DFT results

DFT-PBEsol predicts that Ni4 Pd3 Pt1 [I4/mmm] ((001) biaxial strain, ε = -3%) has a mean atomic volume of 12.4 A^3/atom. DFT (r2SCAN) predicts that CsICl6 [R-3] (-1.5% biaxial strain in the (0001) plane) has a mean atomic volume of 30.5 A^3/atom. PET-OMat-S (machine-learned potential) predicts that Co2 Ge4 Ti3 [C2/m] has a mean atomic volume of 14.9 A^3/atom. PET-OMat-S (machine-learned potential) predicts that Au1 In2 Ni1 [P3m1] has a mean atomic volume of 20.1 A^3/atom. HISS predicts that Ge1 Mn2 Sn1 [I4mm] ((001) biaxial strain, ε = +3%) has a mean atomic volume of 15.4 A^3/atom. In the lab, TaC (Fm-3m) shows a volume of 11.04 Å³/atom (diffraction). TM gives TaC [Cmcm] a mean atomic volume of 12.0 A^3/atom. DFT-PBEsol gives NaTi2Cl6 [P-31m] (remark: doubtful: it relaxed to a cell whose proportions differ from the given one's by over 8%) a mean atomic volume of 22.9 A^3/atom. MACE-MPA-0+D3(BJ) (machine-learned potential) gives MgSnSb2O8 [C2/m] a mean atomic volume of 13.5 A^3/atom. DFT (r2SCAN) gives Si4 V1 [Im-3m] a mean atomic volume of 15.8 A^3/atom. When unstrained In3S4 (Fd-3m) is measured, the volume is 22.02 Å³/atom (diffraction). vdW-DF-cx gives In3S4 [Cmmm] (-1% uniaxial strain along [010]) a mean atomic volume of 22.8 A^3/atom. DFT-PBEsol gives Ni1 Pt2 Si3 Ti3 [P3m1] (+1% [11-20] uniaxial strain) a mean atomic volume of 15.8 A^3/atom. PET-OMat-S (machine-learned potential) gives Bi1 F6 V1 [Fm-3m] a mean atomic volume of 19.3 A^3/atom.